{"compound": "Sr2Au3Si", "space_group": "Pmm2", "method": "LAK", "DOS within ~0.2 eV of EF [states/eV per atom]": 0.389}
{"compound": "MnBeZn2O4", "space_group": "I-42m", "method": "CAM-B3LYP", "lowest optical-branch frequency at the BZ center (negative for an imaginary mode) [1/cm]": 164.6}
{"compound": "BaIr2O6", "space_group": "P-31m", "method": "vdW-DF2", "remark": "doubtful: it includes the strain energy of another functional's geometry", "E_f [eV per atom]": -1.6}
{"compound": "RbLiPtF6", "space_group": "P312", "method": "HSE06", "V/N [Å³ per atom]": 17}
{"compound": "LuRu2RhB2", "space_group": "Cmmm", "method": "r²SCAN", "E_f [eV per atom]": -0.6}
{"compound": "Nb2O5", "space_group": "Pmmn", "experiment": "Nb2O5 (C2/c): volume = 11.91 Å³/atom (diffraction)", "method": "rVV10", "V/N [Å³ per atom]": 14}
{"compound": "Ag2HgSiOTe3", "space_group": "Cm", "method": "PBEsol", "bulk elastic modulus [GPa]": 33}
{"compound": "MgZn3S2Se2", "space_group": "P3m1", "method": "PBEsol", "E_f [eV per atom]": -0.9}
{"compound": "GaAl2P3", "space_group": "I-4m2", "system": "at a pressure of 1 GPa", "method": "PBE0", "calculated energy band gap [eV]": 2.9}
{"compound": "MgCN2", "space_group": "P6_3/mmc", "method": "HSE06", "calculated direct gap Eg,dir [eV]": 5.365}
{"compound": "Hg2Zn3S2Te3", "space_group": "R3m", "system": "under biaxial strain of +1% in the (10-10) plane", "method": "HSE06", "E_strain [meV per atom]": 1.594, "average in-plane normal stress (+ tensile, − compressive) [GPa]": 0.891}
{"compound": "MnAl4", "space_group": "Im-3m", "method": "PBEsol+DMFT", "calculated energy band gap [eV]": 0.0}
{"compound": "Mg2CdO3", "space_group": "P-3m1", "system": "+0.8% biaxial strain in the (10-10) plane", "method": "LDA", "E_strain [meV per atom]": 1.370, "average in-plane normal stress (+ tensile, − compressive) [GPa]": 2.619}
{"compound": "LiNbIrTl", "space_group": "F-43m", "method": "BLYP", "V/N [Å³ per atom]": 17}
{"compound": "Hg2SSe", "space_group": "P3m1", "method": "PBEsol", "lowest optical-branch frequency at the BZ center (negative for an imaginary mode) [1/cm]": 21.63}
{"compound": "TaNbPt3", "space_group": "Cmcm", "method": "r²SCAN", "E_f [eV per atom]": -0.7}